First-principles data

r2SCAN run on rubidium lanthanum chloride (Rb2LaCl5) (space group No. 62) finished: ρ = 3.28 g/cm3, energy above the lowest-energy combination of other phases = -33 meV atom⁻¹, cohesive energy = 4.05 eV per atom
r2SCAN+U run on barium manganese oxide (BaMn2O4) (space group No. 57) finished: shear modulus = 52 GPa, tensile modulus = 130 GPa
linear response in PBEsol run on CuS2 (space group Pa-3) finished: electron-phonon coupling strength = 0.49; vs experiment: electron–phonon coupling constant 0.47 (by McMillan's formula, from Tc and the Debye temperature)
r2SCAN+rVV10 run on TlBaAg2Te4 (space group I4mm), (118) surface finished: E_surf = 0.47 J m-2
r2SCAN+U run on Cu2NiSiO5 (space group C2/m) finished: phonon mean free path at 50% cumulative lattice thermal conductivity at room temperature (BTE, r2SCAN+U) = 72.7 nm, four-phonon contribution to the total scattering rate of heat-carrying phonons at room temperature (BTE, r2SCAN+U) = 10.3 %
r2SCAN run on Ba-Ag-In-Sn compound Ba2Ag3InSn4 (space group No. 115) finished: ρ = 7.05 g/cm3, energy above the lowest-energy combination of other phases = 4 meV atom⁻¹, cohesive energy = 3.24 eV per atom, density of states at the Fermi energy = 0.33 per eV per atom
r2SCAN+rVV10 run on calcium titanium tin oxide (CaTi2SnO6) (space group No. 26) finished: volume = 11.8 Å³ per atom
the Boltzmann equation for a metal (on r2SCAN's electron-phonon coupling, with PBEsol's spin-orbit correction) run on AlHf3N2 (space group P63/mmc) finished: electronic mean free path ℓ at room temperature from r²SCAN, with any spin–orbit coupling correction included = 5.2 nm, intrinsic (phonon-limited) resistivity ρe-ph at room temperature (r²SCAN plus SOC correction, if any) = 54.30 μΩ-cm, r2SCAN resistivity of a square wire of width 8 nm at room temperature, including any spin-orbit correction = 67.2 μΩ-cm, Drude transport lifetime τtr at room temperature = 11.86 fs, resistivity anisotropy ρ_max/ρ_min (r2SCAN, with any spin-orbit correction) = 1.41, phonon-limited resistivity at room temperature along the most conductive direction (r2SCAN, with any spin-orbit correction) = 49.00 μΩ-cm
r2SCAN+rVV10 run on Sr2ZnAsN (space group P21/m) finished: computed bandgap energy = 1.05 eV
r2SCAN run on α'-Sr2SiO4 finished: total magnetic moment per atom = 0.00 μB per atom
r2SCAN run on A15 Zr3Hg finished: ΔHf = -0.22 eV per atom
Boltzmann equation in r2SCAN, with Ag's mass set to 63.5 run on Ag3Ga3SiSe8 (space group No. 81), temperature: 300, mass of: Ag, mass: 63.5 finished: relative coherence contribution to the lattice thermal conductivity at room temperature (BTE, r2SCAN, one element's mass changed) = 14.14 %, four-phonon contribution to the total scattering rate of heat-carrying phonons at room temperature with one element's mass modified (BTE, r2SCAN) = 22.8 %, mean free path above which phonons carry half of the heat at room temperature (Boltzmann transport equation, r²SCAN, altered mass for one element) = 40.6 nm, lattice thermal conductivity along the a axis at room temperature from the Boltzmann transport equation in r2SCAN with the atomic mass of one element changed = 1.13 W m-1 K-1, κL along b at room temperature (r2SCAN, phonon BTE, modified mass for one element) = 1.13 W m-1 K-1, lattice thermal conductivity along the c axis at room temperature (BTE, r2SCAN, one element's mass modified) = 1.00 W m-1 K-1
r2SCAN run on CuAlSiO4 (space group No. 161) finished: ρ = 2.71 g/cm3, energy above the lowest-energy combination of other phases = 136 meV atom⁻¹, cohesive energy = 5.83 eV per atom
r2SCAN+rVV10 run on Sn8Te7S (space group R3m) finished: bulk elastic modulus = 37 GPa
r2SCAN run on hafnium zinc nitride (Hf4ZnN2) (space group No. 63) finished: volume = 14.9 Å³ per atom
r2SCAN+rVV10 run on niobium vanadium boride (Nb2VB6) (space group No. 191), (10-13) facet finished: vacuum work function = 4.52 eV